Q: What does DFT-r2SCAN give for BaCd2N2 [P-3m1]?
A: The a is 3.884 Å, the c lattice constant is 6.847 Å, the theoretical density is 7.241 g/cm³, the average nearest-neighbor distance is 2.457 Å and the avg. distance from Ba to its 6 NNs is 2.877 Å.

Q: What does DFT-r2SCAN give for AsCdPSn [I212121, orthorhombic] (biaxial ε∥ = -2%, (100) plane)?
A: The a is 6.136 Å, the b is 5.940 Å, the c lattice constant is 11.59 Å, the theoretical density is 5.298 g/cm³, the average nearest-neighbor distance is 2.554 Å and the minimum distance from P to its nearest neighbors is 2.530 Å.

Q: What does DFT-r2SCAN give for Li3Pb [Fm-3m] (at 3 GPa)?
A: The a is 6.467 Å, the theoretical density is 5.599 g/cm³, the average nearest-neighbor distance is 2.800 Å and the mean Pb-site bond distance (CN = 8) is 2.800 Å.
In experiments on Li3Pb (Fm-3m) at ambient pressure, a = 6.687 Å (295 K, X-ray diffraction). In experiments on Li3Pb (β-Li3Bi type, Fm-3m) at ambient pressure, the density is 5.06 g/cm³ (X-ray density, X-ray diffraction).

Q: What does DFT-r2SCAN give for silver(I) phosphate (Ag3PO4) [R3c, rhombohedral]?
A: The a is 8.510 Å, the c lattice constant is 10.46 Å, the theoretical density is 6.359 g/cm³ and the average nearest-neighbor distance is 1.810 Å.
Experimentally, Ag3PO4 (P-43n) has a density of 6.37 g/cm³.

Task: estimate the DFT-r2SCAN result for Ba2Nb2O7 [C2/m, monoclinic] (+1.5% [010] uniaxial strain).
Answer: a 7.967 Å, b 10.66 Å, c lattice constant 5.426 Å, theoretical density 4.219 g/cm³, average nearest-neighbor distance 1.993 Å and minimum distance from O to its nearest neighbors 1.828 Å

Task: estimate the DFT-r2SCAN result for SrGeP2O8 [C2/m] (+1% uniaxial strain along [010]).
Answer: a 7.818 Å, b 5.142 Å, c lattice constant 7.326 Å, theoretical density 3.960 g/cm³, average nearest-neighbor distance 1.645 Å and minimum distance from Ge to its nearest neighbors 1.825 Å

Task: estimate the DFT-HSE06 result for MgO8S2Sr [R-3, rhombohedral].
Answer: a 4.808 Å, c lattice constant 21.57 Å, theoretical density 3.507 g/cm³, average nearest-neighbor distance 1.634 Å, minimum distance from O to its nearest neighbors 1.470 Å and largest O–ligand distance in the first coordination shell 1.480 Å

Task: estimate the DFT-r2SCAN result for CdIn2SiO6 [R3] (+2.25% biaxial strain in the (0001) plane).
Answer: a 5.427 Å, c lattice constant 13.81 Å, theoretical density 6.591 g/cm³, average nearest-neighbor distance 1.932 Å, minimum distance from O to its nearest neighbors 1.817 Å and largest O–ligand distance in the first coordination shell 1.856 Å

Q: What does DFT-HSE06 give for AuNSr2 [R-3m, rhombohedral]?
A: The a is 3.884 Å, the c lattice constant is 22.66 Å, the theoretical density is 6.500 g/cm³ and the average nearest-neighbor distance is 2.788 Å.

Task: estimate the DFT-r2SCAN result for AlGa2N3 [P3m1, trigonal].
Answer: a 3.153 Å, c lattice constant 7.727 Å, theoretical density 5.202 g/cm³, average nearest-neighbor distance 1.917 Å, minimum distance from N to its nearest neighbors 1.883 Å and largest N–ligand distance in the first coordination shell 1.964 Å

Q: What does DFT-r2SCAN give for KRbPdO2 [C2/m]?
A: The a is 9.353 Å, the b is 6.128 Å, the c lattice constant is 6.324 Å, the theoretical density is 5.120 g/cm³, the average nearest-neighbor distance is 2.363 Å and the conventional unit-cell parameter β is 109.7 °.

Task: estimate the DFT-PBEsol result for antifluorite dipotassium sulfide (+1% [111] uniaxial strain).
Answer: a 7.353 Å, theoretical density 1.842 g/cm³, average nearest-neighbor distance 3.178 Å, minimum distance from S to its nearest neighbors 3.178 Å, largest S–ligand distance in the first coordination shell 3.203 Å and mean transverse strain ε_trans -0.303 %
Measurements on unstrained K2S (Fm-3m) find a density of 1.74 g/cm³. Measurements on unstrained K2S (fluorite, Fm-3m) find a = 7.39 Å (X-ray diffraction).

Task: estimate the DFT-r2SCAN result for AuPtRuV [Pmmm, orthorhombic] (biaxial ε∥ = +3%, (100) plane) (remark: doubtful).
Answer: a 3.684 Å, b 3.985 Å, c lattice constant 4.168 Å, theoretical density 14.76 g/cm³, average nearest-neighbor distance 2.714 Å and minimum distance from V to its nearest neighbors 2.714 Å

Task: estimate the DFT-PBEsol result for iron distannide (FeSn2) [Fmmm, orthorhombic].
Answer: a 5.248 Å, b 9.097 Å, c lattice constant 9.115 Å, theoretical density 8.952 g/cm³ and average nearest-neighbor distance 2.705 Å

Q: What does DFT-r2SCAN give for GeAs [I4mm]?
A: The a is 3.695 Å, the c lattice constant is 5.970 Å, the theoretical density is 6.011 g/cm³ and the average nearest-neighbor distance is 2.492 Å.
Experiment gives it a = 3.715, c = 5.832 Å (powder, X-ray diffraction) and a density of 6.1 g/cm³ (tetragonal high-pressure phase (distorted NaCl), quenched, X-ray density).

Q: What does DFT-r2SCAN give for AlAsInP [R3m, rhombohedral] (biaxial ε∥ = -0.5%, (0001) plane)?
A: The a is 4.075 Å, the c lattice constant is 20.07 Å, the theoretical density is 4.274 g/cm³, the average nearest-neighbor distance is 2.428 Å, the minimum distance from In to its nearest neighbors is 2.525 Å and the largest In–ligand distance in the first coordination shell is 2.639 Å.

Task: estimate the DFT-r2SCAN result for MgS2SeZn2 [I-4m2, tetragonal].
Answer: a 3.939 Å, c lattice constant 16.70 Å, theoretical density 3.820 g/cm³, average nearest-neighbor distance 2.387 Å, minimum distance from Zn to its nearest neighbors 2.361 Å and largest Zn–ligand distance in the first coordination shell 2.439 Å

Task: estimate the DFT-r2SCAN result for AgCu2I4 [P-42m].
Answer: a 5.986 Å, c lattice constant 6.360 Å, theoretical density 5.410 g/cm³, average nearest-neighbor distance 2.621 Å, minimum distance from Ag to its nearest neighbors 2.793 Å and largest Ag–ligand distance in the first coordination shell 2.793 Å

Task: estimate the DFT-r2SCAN result for Ge3MoSiW [Cm, monoclinic].
Answer: a 8.737 Å, b 3.291 Å, c lattice constant 6.593 Å, theoretical density 9.947 g/cm³, average nearest-neighbor distance 2.633 Å and conventional unit-cell parameter β 112.2 °

Q: What does DFT-r2SCAN give for Al3PAs2 [P63mc] (-1% uniaxial strain along [1-100])?
A: The a is 3.930 Å, the c lattice constant is 19.55 Å, the theoretical density is 3.303 g/cm³, the average nearest-neighbor distance is 2.406 Å, the minimum distance from As to its nearest neighbors is 2.428 Å and the largest As–ligand distance in the first coordination shell is 2.464 Å.

Task: estimate the r2SCAN+D3(BJ) result for skippenite (Bi2Se2Te).
Answer: a 4.234 Å, c lattice constant 29.79 Å, theoretical density 7.578 g/cm³, average nearest-neighbor distance 2.942 Å, minimum distance from Se to its nearest neighbors 2.870 Å and largest Se–ligand distance in the first coordination shell 2.870 Å
Experiment gives it a = 4.183, c = 29.137 Å (tetradymite-type) and a density of 7.94 g/cm³ (tetradymite structure, from X-ray cell).

Task: estimate the DFT-PBEsol result for Au4Cr [C2/m, monoclinic].
Answer: a 9.065 Å, b 3.977 Å, c lattice constant 6.409 Å, theoretical density 16.95 g/cm³, average nearest-neighbor distance 2.815 Å and conventional unit-cell parameter β 134.6 °

Q: What does DFT-r2SCAN give for ScSn2Zr3 [P-4m2, tetragonal]?
A: The a is 4.185 Å, the c lattice constant is 7.907 Å, the theoretical density is 6.667 g/cm³ and the average nearest-neighbor distance is 2.958 Å.

Q: What does DFT-r2SCAN give for Al2As2GaInSb2 [Pm, monoclinic] (biaxial ε∥ = +1.5%, (010) plane)?
A: The a is 7.085 Å, the b is 4.221 Å, the c lattice constant is 7.456 Å, the theoretical density is 4.705 g/cm³, the average nearest-neighbor distance is 2.555 Å and the minimum distance from As to its nearest neighbors is 2.458 Å.